## Ba2SrZnS4 (Cmmm)
DFT-r2SCAN results
hole mass (harmonic mean over directions): 0.562 m_e

## RbK2TlBr4 (P2/m), +3.6% (001) biaxial strain, out-of-plane dimension fixed
DFT-r2SCAN results
lowest optical phonon at the zone centre (negative if imaginary): 27.05 cm⁻¹
mean electronic relative permittivity: 2.722
long-wavelength refractive index (mean over directions): 1.650

## half-Heusler ZrIrSb
DFT-PBEsol results
elastic constant C44: 77.97 GPa
Poisson's ratio (Hill average): 0.303
longitudinal speed of sound in a polycrystal: 4.942 km/s
transverse speed of sound in a polycrystal: 2.629 km/s
elastic Debye temperature: 318.3 K
measured: longitudinal speed of sound 4.479 km/s (polycrystal, 97% dense, 295 K, ultrasonic measurement), transverse speed of sound 2.486 km/s (polycrystal, 97% dense, 295 K, ultrasonic measurement), Debye temperature 297 K (polycrystal, 97% dense, from elastic constants, from ultrasonic sound speeds)

## NiCuAl2 (P4/mmm)
PET-OMat-S (machine-learned potential) results
energy of formation: -0.4 eV per atom